Calculated properties

crystal & space group & case & functional & remark & result & experiment \\
\hline
hexagonal Cs & P6_3/mmc, no. 194 & (0001) face, thickness t = 8.8 Å & DFT (LDA) & - & surface energy 0.08 J/m² & - \\
monoclinic Cd2HgMgO6Zn2 & Cm, no. 8 & - & DFT-PBEsol & - & energy of mixing from MgCd2Zn3O6 and MgCd2Hg3O6 in the Cm structure 1.459 meV/atom & - \\
orthorhombic Al3AsP2 & Imm2, no. 44 & (100) face, thickness t = 5.8 Å & PBE+D3 & - & electron affinity 5.13 eV & - \\
monoclinic BaGa8Sc & C2/m, no. 12 & (010) face, thickness t = 9.2 Å & DFT-PBEsol & - & surface energy 0.65 J/m² & - \\
2H-CSi & - & (11-20) face, H-terminated 9.2 Å slab & PBE+D3 & - & ionization potential 5.10 eV & - \\
PtSn4 & Ccce & (001) surface, 6.4 Å film & DFT-PBE & doubtful: it includes the strain energy of another functional's geometry & surface energy 0.69 J/m² & - \\
seifertite (O2Si) & - & - & SevenNet-0+D3(BJ) (machine-learned potential) & - & volume 7.8 Å³ per atom & O2Si (P3221): volume 12.56 Å³/atom (diffraction) \\
trigonal As2Ga2InSb & P3m1, no. 156 & Ga_In^{0} center, 24-atom supercell, referenced to the pure elements & MACE-MPA-0 (machine-learned potential) & - & formation energy -0.15 eV & - \\